We ran PET-MAD-S 1.6 (machine-learned potential) on intermetallic W2RuAl5 (No. 123) and found that its wavenumber of the lowest-lying optical phonon at the Brillouin zone centre (negative if imaginary) is 47.77 cm^-1.

When intermetallic SnIn2 (No. 225) (on the lattice of AuIn2) is calculated with DFT-PBEsol, the direction-averaged Drude plasma frequency is 6.314 eV and the ρ × λ (directional average) is 16.26 10⁻¹⁶ Ω m².

When intermetallic W7Nb (No. 200) is calculated with PET-OMAD-S (machine-learned potential), the volume per atom is 16.2 Å³ per atom.

When w-BN (P63mc) is calculated with rev-vdW-DF2, the speed of sound (longitudinal, polycrystalline) is 16.00 km s⁻¹, the isotropic aggregate VS is 10.53 km s⁻¹ and the Debye characteristic temperature from elastic data is 1895 K. In the lab, it shows a longitudinal speed of sound of 16000 m/s, or 16 km/s (wurtzite, orientational average, inelastic X-ray scattering), a transverse speed of sound of 11450 m/s, or 11.45 km/s (wurtzite, orientational average, inelastic X-ray scattering) and a Debye temperature of 1460 K (w-BN (wurtzite)).

When zinc-blende cadmium telluride (No. 216) (-0.5% biaxial strain in the (110) plane) is calculated with GW (G0W0 from PBEsol), the theoretical minimum direct energy gap is 1.318 eV. Experimentally, unstrained CdTe (F-43m) has a band gap of 1.56 eV (bulk).

When intermetallic InSn3 (No. 139) is calculated with PBE+D3(BJ) (remark: doubtful: the k-mesh, or the interpolation on it, may be too coarse), the average DOS within approximately ±0.4 eV of the Fermi level is 0.472 states/eV per atom.

When zinc-blende AlP (F-43m) is calculated with DFT-PBE, the theoretical E_gap is 1.63 eV. In experiments on AlP (F-43m), the band gap is 2.45 eV (300 K, indirect).

We ran TPSS on CaGaGeH (No. 156) and found that its volume per atom is 17.5 Å³ per atom. Measurements on CaGaGeH (P3m1) find a volume of 17.90 Å³/atom (diffraction).

We ran DFT-r2SCAN on fluorite-type PtSn2 (+1.5% uniaxial strain along [111]) and found that its volume per atom is 22.8 Å³ per atom. As measured, unstrained PtSn2 (Fm-3m) has a volume of 22.25 Å³/atom (diffraction).

When ordered Nb0.5Ta0.5N (No. 164) (on the lattice of HfTaN2) is calculated with DFT-PBEsol, the phonon-limited in-plane resistivity ρab at 300 K is 28.16 uOhm cm, the phonon resistivity ρph parallel to c at T = 300 K is 41.71 uOhm cm and the average distance an electron travels between collisions at 300 K is 5.522 nm.

When hafnium tantalum niobium nitride (HfTaNbN3) (No. 107) is calculated with MACE-MPA-0 (machine-learned potential), the G_VRH is 112.5 GPa, the Young's modulus E in the Hill approximation is 303.2 GPa, the elastic modulus C11 is 506.8 GPa, the elastic modulus C12 is 323.4 GPa, the elastic modulus C13 is 207.4 GPa and the elastic modulus C33 is 507.1 GPa.

When intermetallic LuRu (No. 221) is calculated with DFT-r2SCAN, the volume per atom is 18.3 Å³ per atom. When it is measured, the volume is 18.45 Å³/atom (diffraction).

When cubic tantalum monocarbide (at 16 GPa) is calculated with DFT-r2SCAN, the electron-phonon resistivity at 300 K is 15.3 uOhm cm. In experiments on TaC (fcc, Fm-3m) at ambient pressure, the resistivity is 30 μΩ cm (293 K).

We ran DFT-PBE on ordered In0.5Al0.5N (No. 160) and found that its average electron effective mass is 0.13 mₑ.

When delta-AuSn (No. 194) (+3% biaxial strain in the (11-20) plane) is calculated with DFT-PBEsol, the electron-phonon resistivity at 300 K is 11.5 uOhm cm. In experiments on unstrained AuSn (P63/mmc), the resistivity is 11.1 μΩ cm (298 K).

When B3 beryllium selenide is calculated with PET-OMAD-S (machine-learned potential), the speed of sound (longitudinal, polycrystalline) is 5.772 km s⁻¹, the isotropic aggregate VS is 3.442 km s⁻¹ and the Debye characteristic temperature from elastic data is 442.1 K.